Q: What does GGA-PBEsol give for rhombohedral Al5As2Sb3 (space group R3m)?
A: The volume is 26.6 Å³/atom.

Q: What does r²SCAN give for cobalt at the silicon position (Co_Si) (site 1 of 3) in orthorhombic Nb5Si3 (pentaniobium trisilicide) (space group Fmmm) (1 of 12 replaced)?
A: The lattice constant a is 9.307 Å, the lattice constant b is 9.315 Å, the lattice constant c is 11.85 Å, the mean distance from the doped site to its 10 nearest neighbours is 2.755 Å and the change in volume per atom is -0.271 %.

Task: estimate the PET-OMat-S (machine-learned potential) result for a (100)-oriented surface of tetragonal InP (indium phosphide) (space group P42/mnm) (14.3 Å thick).
Answer: surface energy 0.38 J/m2
In experiments on InP (F-43m), the surface energy is 0.86 J/m² (single crystal, (110) face, indentation bend fracture).

Task: estimate the HSE result for rhombohedral Ti2Nb2C3N(11-20) (space group R-3m) (6.2 Å thick).
Answer: computed band gap 0.00 eV

Task: estimate the r²SCAN+D3(BJ)-ATM result for hafnium at the iridium position (Hf_Ir) in α-lithium iridate (1 of 6 replaced).
Answer: computed widest gap near the Fermi level 1.832 eV and computed gap between filled and empty levels 0.000 eV
Measurements on undoped Li2IrO3 (C2/m) find a band gap of 0.34 eV (optical conductivity onset).

Q: What does HISS give for rhombohedral Ti2In2N(10-11) (space group R-3m) (10.8 Å thick)?
A: The computed band gap is 0.00 eV.

Task: estimate the HSE result for Pb substituting for Al (site 3 of 3) in NbRu6Al5 (space group C2/m) (1 in 10).
Answer: density of states within about 0.4 eV of the Fermi level 0.380 states/eV per atom

Q: What does PET-OMAD-S (machine-learned potential) give for hexagonal Ti3ZnN (space group P63/mmc) (remark: without LO-TO splitting)?
A: The highest zone-center phonon frequency is 832 cm-1.

Task: estimate the optB88-vdW result for a neutral hydrogen interstitial defect (H_i) in rhombohedral Pt3Te8 (space group R-3) (periodic cell with 33 atoms).
Answer: density of states within about 0.4 eV of the Fermi level 0.459 states/eV per atom

Q: What does r²SCAN+SOC give for a neutral strontium antisite on the lanthanum site (Sr_La) in tetragonal SrLaGe4 (space group I-4m2) (supercell size: 30 atoms, reference: pure elements) (remark: doubtful: it includes the strain energy of another functional's geometry)?
A: The formation energy is 0.62 eV.

Q: What does WC give for tetragonal Y2Zn2Al(100) (space group P4/mbm) (13.8 Å thick)?
A: The work function is 2.30 eV.

Task: estimate the r²SCAN result for lithium at the magnesium position (Li_Mg) in tetragonal Mg2Hf2Ti (space group I4/mmm) (1 of 10 replaced).
Answer: substitution energy 0.27 eV

Task: estimate the GGA-PBEsol result for the (110) surface of Er2Si2O7 (space group C2/m) (5.3 Å film).
Answer: surface energy 1.09 J/m2

Task: estimate the HSE result for niobium at the hafnium position (Nb_Hf) in a sheet of HfS2 (hafnium disulfide) (1 of 16 replaced) (remark: doubtful).
Answer: electron affinity 5.33 eV

Task: estimate the HSE result for cubic Mg2Rh6C(111) (space group Fm-3m) (4.5 Å thick).
Answer: work function 4.57 eV

Task: estimate the GGA-PBEsol result for trigonal Ti2Ta2AlC3 (space group P3m1).
Answer: bulk modulus 215 GPa